Calculated properties

SOGGA predicts that Mo₃VTe₈ in P6̄m2 (remark: doubtful: the moment doesn't fit the electron count, so bands are partly filled on this k-mesh) has a maximum local spin moment of 0.902 Bohr magnetons.
r²SCAN gives BaOsTeO6 in P312 a maximum local spin moment of 1.557 Bohr magnetons.
AK13 predicts that Si substituting for P (site 2 of 2) in GaAl5N4P2 in Cm (1 in 8) has a maximum local spin moment of 0.225 Bohr magnetons.
r²SCAN predicts that S_{O} (6-fold site) in orthorhombic La₂CoO₄ (1/16 substitution) has a maximum local spin moment of 2.493 Bohr magnetons.
mBEEF predicts that Ba₂MnWO₆ in I4/mmm (remark: not the ground state) has a maximum local spin moment of 4.505 Bohr magnetons. As measured, Ba2MnWO6 (Fm-3m) has an ordered moment of 4.5 μB (for Mn, give or take 0.1, at 2 K, by neutron diffraction, on a powder).
r²SCAN gives Ta_{Cu} in 3R-CuAlO₂ (with 11.1% tantalum) (remark: doubtful) a maximum local spin moment of 0.580 Bohr magnetons.
r2SCAN+rVV10 predicts that NaCr₅Se₈ in C2/m has a maximum local spin moment of 3.191 Bohr magnetons.
HSE06 gives the (001) NiV₂O₆ surface in C2/c (5.3 Å thick) a maximum local spin moment of 1.721 Bohr magnetons.
HSE06 predicts that LiCr2IO6 in R3 has a maximum local spin moment of 2.857 Bohr magnetons.
HISS predicts that the (100) Rb₂NiCl₅ surface in I4mm (7.0 Å thick) has a maximum local spin moment of 1.069 Bohr magnetons.
r²SCAN gives KNaOsCl₆ in P312 a maximum local spin moment of 1.316 Bohr magnetons.
optB88-vdW gives VGaO₃ in Cmcm (remark: not the ground state) a maximum local spin moment of 1.874 Bohr magnetons.
HSE06+D3(BJ) predicts that AgP₂VS₆ in P2/c (remark: not the ground state) has a maximum local spin moment of 1.857 Bohr magnetons.
GGA-PBEsol gives Hf₂MoO₆ in C2/m a maximum local spin moment of 1.649 Bohr magnetons.
LDA gives a two-dimensional structure of MnIrCl₆ in C2 (1-layer-thick film) a maximum local spin moment of 3.655 Bohr magnetons.
LDA+U predicts that BaEuH₂Cl₂ in Imma has a maximum local spin moment of 6.755 Bohr magnetons.